Compound	Space group	System	experimental value	Theory	Result
Zn2HgS2Te	Cm	-	-	WC	directionally averaged hole effective mass (harmonic mean) 0.179 m0
tetragonal Ni3P2	No. 115	with the lattice vectors of Rh3P2	-	r²SCAN	mean NN distance 2.277 Å; average distance from the Ni site to the atoms in its nearest-neighbour shell 2.401 Å
trigonal AlGaInAs3	No. 156	-	-	r²SCAN	wavenumber of the lowest-lying optical phonon at the Brillouin zone centre (negative if imaginary) 50.31 cm-1
L12 Pd3V	-	-	Pd3V (I4/mmm): volume 14.34 Å³/atom (diffraction)	r²SCAN-L	volume 14.8 Å^3/atom